WC gives Pd3 Pt3 Y2 (Pmmm) (ε$_{biax}$ = +3% in the (001) plane) a calculated bandgap of 0.00 eV.
DFT (r2SCAN) predicts that Nb2 Si4 V1 W1 (Pmmm) (external pressure of 12 GPa) has a calculated bandgap of 0.00 eV.
HSE03 predicts that Co4 Ni1 Ru1 (C2/m) (in the RuIrCo$_{4}$ lattice) has a calculated bandgap of 0.00 eV.
PBEsol+D3(BJ)+SOC gives Ce1 N1 (Fm$\bar{3}$m) (ε$_{biax}$ = -1% in the (111) plane) a calculated bandgap of 0.00 eV. Measurements on unstrained Ce1 N1 (Fm-3m) find a band gap of 0 eV (a metal, no gap).
TM gives Ag1 Ba1 Cu1 Se2 (Cmme) a calculated bandgap of 0.85 eV.
DFT (PBEsol) gives Ga1 Ni4 Sb1 Sn2 (I4/mmm) a calculated bandgap of 0.00 eV.
DFT (PBEsol) predicts that Ni1 Ru7 (P$\bar{6}$m2) (ε$_{biax}$ = -1.5% in the (10$\bar{1}$0) plane) has a calculated bandgap of 0.00 eV.
hybrid DFT (HSE06) predicts that As4 Be2 Pb1 Sn1 (I$\bar{4}$) (external pressure of 1 GPa) has a calculated bandgap of 0.58 eV.
HSEsol gives TiAl2 (Cmcm) a calculated bandgap of 0.00 eV.
hybrid DFT (HSE06) predicts that Hf3Ti2In3 (Immm) (+3.6% shear strain between [001] and [100]) has a calculated bandgap of 0.00 eV.
PBE0 predicts that Ga1 Li1 S2 (P$\bar{4}$m2) has a calculated bandgap of 4.08 eV. When Ga1 Li1 S2 (orthorhombic Pna21) is measured, the band gap is 4.15 eV (single crystal, optical absorption).
hybrid DFT (HSE06) gives ordered HgGe$_{0.5}$Si$_{0.5}$As$_{2}$ (I$\bar{4}$2m) (in the Hg$_{2}$SnSiAs$_{4}$ lattice) a calculated bandgap of 0.00 eV.
hybrid DFT (HSE06) predicts that Sc4CdCu2Zn (R-3m) (-1.5% biaxial strain in the (0001) plane) has a calculated bandgap of 0.00 eV.
OFR2 predicts that Cs2FeSe2O6 (R-3m) has a calculated bandgap of 0.66 eV.
DFT (PBEsol) predicts that Ag4 Au3 (Immm) (+2.25% strain along [100], no Poisson relaxation) has a calculated bandgap of 0.00 eV.
DFT-LDA gives Hf2Co (I4/mcm) (on the lattice of Ta2Co) a calculated bandgap of 0.00 eV. Experimentally, unstrained Hf2Co (E9_3, Fd-3m) has a band gap of 0 eV (a metal, no gap).
DFT (PBEsol) gives Co1 Mo5 (Cmmm) a calculated bandgap of 0.00 eV.
HSE06+D3 gives Hf2 Se6 Ti1 (R$\bar{3}$) a calculated bandgap of 0.70 eV.
TASK predicts that FeNiCu2 (I-4m2) (on the lattice of FePtCu2) has a calculated bandgap of 0.00 eV.
DFT (PBEsol) gives CrCo2Ge (P4/mmm) (at 6 GPa) a calculated bandgap of 0.00 eV.
HSE06+D3 gives S4 Se2 Sn2 Zr1 (Cm) a calculated bandgap of 1.21 eV.
hybrid DFT (HSE06) gives Ag1 As3 Ca2 Ni4 (P$\bar{4}$m2) a calculated bandgap of 0.00 eV.
PBE0 gives Ta4Co5P5 (I-4) (at 4 GPa) a calculated bandgap of 2.58 eV.
HSE03 gives Hg1 Te1 (P3$_{2}$21) (-1.2% axial strain in the [0001] direction) a calculated bandgap of 1.15 eV. In the lab, unstrained Hg1 Te1 (F-43m) shows a band gap of 0 eV (a semimetal, at an unstated temperature).